- trigonal GaInS2 (No. 156), ultrathin sheet, layer count 2: r2SCAN (remark: doubtful) electron affinity 4.7 eV
- zinc-blende InP (F-43m), (110) surface, 22.9 Å film: PBEsol electron affinity 4.3 eV; vs experimental value: electron affinity = 4.4 eV ((110) face, derived from the photoelectric threshold)
- monoclinic AlGa2PAs2 (No. 8), (010)-oriented surface, slab thickness = 7.9 Å: r2SCAN electron affinity 4.0 eV
- columbite-type tin(IV) oxide, (100)-oriented surface, slab thickness = 9.6 Å: PBEsol+D3(BJ) electron affinity 6.9 eV; vs experimental value: SnO2 (P42/mnm): electron affinity = 5 eV
- hafnon (hafnium(IV) silicate), (110)-oriented surface, slab thickness = 9.4 Å: HSE06@PBE electron affinity 3.0 eV
- BiSbTe3, ultrathin sheet: PBEsol electron affinity 4.5 eV
- monoclinic SnZrS4 (No. 10), ultrathin sheet, layer count 2: r²SCAN+D3(BJ) electron affinity 6.3 eV
- caesium iodide (CsI), slab model of the (001) surface, ~12 Å thick, outermost Cs replaced by K: PBE+D3 electron affinity 2.1 eV
- monoclinic ZnCdCl4 (No. 10), ultrathin sheet, 1L: LDA electron affinity 4.3 eV
- beta-Ge3N4 (P63/m), (0001) surface, 4.6 Å film: LDA electron affinity 5.9 eV
- trigonal In2NP (No. 156), (11-20)-oriented surface, slab thickness = 5.7 Å: PBE electron affinity 4.4 eV
- CdSb (Pbca), (010) surface, 8.4 Å film: PBE electron affinity 3.8 eV
- monoclinic BaSeS3 (No. 11), (001)-oriented surface, slab thickness = 13.6 Å: HSE06@PBE electron affinity 3.5 eV
- Cs2HfCl6 (Fm-3m), (111) surface, 11.9 Å film: r2SCAN electron affinity 2.4 eV
- wurtzite BP (P63mc), (10-10) surface, 8.3 Å film: PBEsol electron affinity 4.5 eV
- scheelite strontium tungsten oxide, (001)-oriented surface, slab thickness = 5.9 Å: WC electron affinity 2.3 eV
- rocksalt silver monochloride, (110)-oriented surface, slab thickness = 9.6 Å: PBEsol electron affinity 4.7 eV; vs experimental value: AgCl (Fm-3m): electron affinity = 3 eV
- orthorhombic SiGeO4 (No. 20), (110)-oriented surface, slab thickness = 15.0 Å: PBE electron affinity 4.3 eV
- tetragonal silver gallium disulfide, (110)-oriented surface, slab thickness = 18.0 Å: r²SCAN+D4 electron affinity 4.2 eV
- CrTaO4 (Pmn21), (100) surface, 4.5 Å film: WC electron affinity 5.0 eV
- trigonal AlGa2As3 (No. 156), (11-20)-oriented surface, slab thickness = 6.0 Å: HSE06 electron affinity 4.7 eV
- diamond-cubic Ge (Fd-3m), (001) surface, 8.6 Å film, hydrogen-capped: PBEsol electron affinity 3.7 eV
- In2Al3As4Sb (R3m), (11-20) surface, 8.5 Å film: PBE electron affinity 4.0 eV
- monoclinic gallium sesquioxide, (100)-oriented surface, slab thickness = 6.0 Å: PBE electron affinity 4.8 eV; vs experimental value: electron affinity = 4 eV (single crystal, (100) face, photoemission spectroscopy)
- B1 aluminium nitride, (110)-oriented surface, slab thickness = 8.6 Å: PBEsol electron affinity 3.5 eV; vs experimental value: AlN (wurtzite, P63mc): electron affinity = 1.9 eV (298 K)
- InGaSSe (R3m), sheet, 3 layers: PBE+D3(BJ) (remark: doubtful) electron affinity 5.3 eV
- alpha-quartz silicon(IV) oxide (No. 154), (0001)-oriented surface, slab thickness = 7.3 Å: PBEsol electron affinity 4.9 eV; vs experimental value: SiO2 (phase not stated): electron affinity = 0.9 eV
- chalcopyrite AgAlSe2 (I-42d), (110) surface, 8.4 Å film: HSE06@PBE electron affinity 3.7 eV
- PtS2 (P-3m1), sheet, 1 layer: PBEsol electron affinity 4.6 eV
- rhombohedral Ga2In3As3Sb2 (No. 160), (11-20)-oriented surface, slab thickness = 6.5 Å: PBEsol electron affinity 4.6 eV
- trigonal rubidium hexafluorostannate(IV) (Rb2SnF6) (No. 164), (10-10)-oriented surface, slab thickness = 21.4 Å: PBEsol electron affinity 2.3 eV
- tetragonal tungsten(VI) sulfide (WS3) (No. 130), ultrathin sheet, layer count 2: rev-vdW-DF2 electron affinity 4.9 eV